Simulation summary

Crystal, Space group, Method, Volume [Å³ per atom], measured
InMnLiCl4, "P21/m, No. 11", r2SCAN+U+rVV10, 23.9, -
Hf3NbZn4, P4/mmm, r²SCAN, 17.2, -
HfTa4Nb3, P4/mmm, r²SCAN, 18.5, -
U2PuN3, Immm, r²SCAN, 14.9, -
Ho4N2S3, "C2/m, No. 12", r²SCAN, 20.8, -
Zn4Ta2O9, P-3c1, r²SCAN, 10.9, -
CoHPO4·H2O, "R-3, No. 148", r2SCAN+U, 9.4, -
C13H12N2O5, "P-1, No. 2", r2SCAN+rVV10, 9.1, -
GaBi3Sb2O11, "Pc, No. 7", r²SCAN, 12.7, -
Ti8PdSi2Sb4, I-42m, r²SCAN, 17.7, -
Cu12La4Ba8O27, "C2/m, No. 12", r²SCAN, 14.2, -
CrZr10Sb4As, "I422, No. 97", r²SCAN, 21.3, -
FeRh2Si, "P4/mmm, No. 123", r²SCAN, 13.0, -
ZnRh2Ba3, "P21/c, No. 14", r²SCAN, 31.3, -
AlTaRh2, "P4/mmm, No. 123", r²SCAN, 14.4, -
ZrTiN2, P4/mmm, r²SCAN, 10.9, -
RbTl2ScF6, P21/c, r²SCAN, 19.3, -
Ru2MnV, "P4/mmm, No. 123", r²SCAN, 13.6, -
SrPdGaAl, R3m, r²SCAN, 23.0, -
PtTi4C2, "Cmcm, No. 63", r²SCAN, 13.1, -
In2Li2SiSe6, "Cc, No. 9", r2SCAN+rVV10, 25.2, "volume 25.07 Å³/atom (296 K, diffraction)"
Y2CrO5, Pnma, r2SCAN+U, 13.1, -
Ga4YSr, "I-4m2, No. 119", r²SCAN, 22.8, -
SrNbO2N, I4cm, r²SCAN, 13.4, -
Sn2AuPd3La2, "P3m1, No. 156", r²SCAN, 22.6, -
ZrNbIr6, P4/mmm, r²SCAN, 15.1, -
CuTlCs2F6, "I4/mmm, No. 139", r2SCAN+U, 17.7, -
Sc4Ru5Ga, P4/mmm, r²SCAN, 15.7, -
Ru2LaCP, "Cmcm, No. 63", r²SCAN, 15.6, -
Ag3Pd2Y3, "P-62m, No. 189", r²SCAN, 21.8, -
Rb3Sc2Br9, P63/mmc, r2SCAN+rVV10, 32.5, -
Au8GeSb2, "C2/m, No. 12", r²SCAN, 20.1, -